First-principles data

Fe3NiN (Pm-3m), (110) surface | r²SCAN | γ_surf: 1.88 J m⁻²
Ti₄ON₃ (Pm-3m) | r²SCAN | average volume per atom: 9.5 Å³/atom
SrAgP (strontium silver phosphide) (P6₃/mmc) | r²SCAN | formation energy: -0.89 eV atom⁻¹
cubic Laves phase ScNi₂, (211) slab, spin-paired calculation | r²SCAN | vacuum work function: 3.92 eV
SnAsSe (C2/m) | r2SCAN+rVV10 | formation energy: -0.21 eV atom⁻¹
NaMn₃Te₆ (sodium manganese telluride) (P-3m1), (0001) slab | r2SCAN+rVV10 | γ_surf: 0.26 J m⁻²
TlCuMnS₂ (thallium copper manganese sulfide) (I-4m2) | r²SCAN | maximum local moment m_max: 3.92 Bohr magnetons | Js: 0.00 T | FM stabilisation energy against the most favourable competing order: -177 meV per magnetic atom
GaAlTeS2 (Cmc21) | HSE06+D3 | computed energy band gap: 2.09 eV
CoAlSi (Pnma) | r²SCAN | ρ_calc: 4.75 g/cm^3 | energy above the convex hull of competing phases: 38 meV/atom | E_coh: 4.72 eV atom⁻¹ | total DOS at the Fermi energy: 0.48 per eV per atom
ZrIrSb (zirconium iridium antimonide) (F-43m) | r2SCAN, for one domain at 0 K | magnitude of the longitudinal piezoelectric coefficient d33 along c: 0.0 pC/N
CaB₄O₆F₂ (P-1) | r2SCAN+rVV10 | formation energy: -2.97 eV atom⁻¹
intermetallic HfPdAl (Amm2), (113) slab | r²SCAN | γ_surf: 1.95 J m⁻²
Cu₄TiS₄ (copper titanium sulfide) (I-42m) | r2SCAN+rVV10 | net magnetic moment μ: 0.00 μB/atom
Mg₂O(SO₄) (C2/m), (100) slab | r²SCAN | valence band maximum below the vacuum level: 6.60 eV
MgSi₇P₁₀ (P1) | r²SCAN | bulk modulus B: 46 GPa
barytocalcite barium calcium carbonate | r²SCAN | average volume per atom: 13.3 Å³/atom [experiment: volume = 13.32 Å³/atom (diffraction)]
hexagonal MnNiGa, (0001) slab | r²SCAN | vacuum work function: 3.69 eV
AgCd2AlTe4 (I-42m) | r2SCAN+rVV10 | ρ_calc: 5.58 g/cm^3 | energy above the convex hull of competing phases: 1 meV/atom | E_coh: 2.91 eV atom⁻¹
Ag₂SiS₃ (Cmc2₁) | r²SCAN | ρ_calc: 4.42 g/cm^3 | energy above the convex hull of competing phases: 12 meV/atom | E_coh: 3.67 eV atom⁻¹ [experiment: Ag2SiS3 (monoclinic, P21/c): density = 4.3988 g/cm³ (calculated from X-ray cell)]
Th₂GeN₂ (I4/mmm), compare: mixture | LDA | DFT-LDA atomic volume: 20.17 Å³/atom | LDA formation energy: -1.424 eV atom⁻¹ | maximum local magnetic moment (LDA): 0.00 Bohr magnetons
Y₂SeS₂ (Immm) | r2SCAN+rVV10 | net magnetic moment μ: 0.00 μB/atom
Tl2BaO2 (R-3m) | r²SCAN | net magnetic moment μ: 0.00 μB/atom
MgCdTe2 (P-4m2) | r²SCAN | elastic shear modulus: 14 GPa | E: 37 GPa
Cu2FeI4 (I-42m) | r2SCAN+U | maximum local moment m_max: 3.59 Bohr magnetons | Js: 0.00 T | FM stabilisation energy against the most favourable competing order: -2 meV per magnetic atom
Sr₂SnS₅ (strontium tin sulfide) (P2₁2₁2) | HSE06 | computed energy band gap: 1.99 eV [experiment: Sr2SnS5 (monoclinic): band gap = 2.38 eV]
Hf3Cu4 (I4/mmm) | r²SCAN | formation energy: -0.15 eV atom⁻¹
Nb₅S₈ (niobium sulfide) (P312), (0001) slab | r2SCAN+rVV10 | γ_surf: 0.23 J m⁻²
Li₂BeSiS₄ (I-4) | r²SCAN | formation energy: -1.22 eV atom⁻¹
Ba₄P₂O (Cmce) | HSE06 | computed minimum direct energy gap: 1.63 eV
intermetallic TiCoPt (Cmcm), compare: mixture | LDA | DFT-LDA atomic volume: 12.92 Å³/atom | LDA formation energy: -0.704 eV atom⁻¹ | maximum local magnetic moment (LDA): 0.00 Bohr magnetons
Al₂VTe₄ (aluminum vanadium telluride) (P-3m1), double counting: fixed, bands: r2scan, kelvin: 600 | r2SCAN+DMFT at 600 K with a fixed double counting | magnetic-ion contribution to the states at the poorer edge of the DMFT gap (0 if there is no gap or a wide band sets it): 43 %
Sr₂MgTeO₆ (C2/m) | diffusion Monte Carlo on cohesion (with LDA's fixed nodes) | diffusion Monte Carlo cohesive energy: 4.80 eV atom⁻¹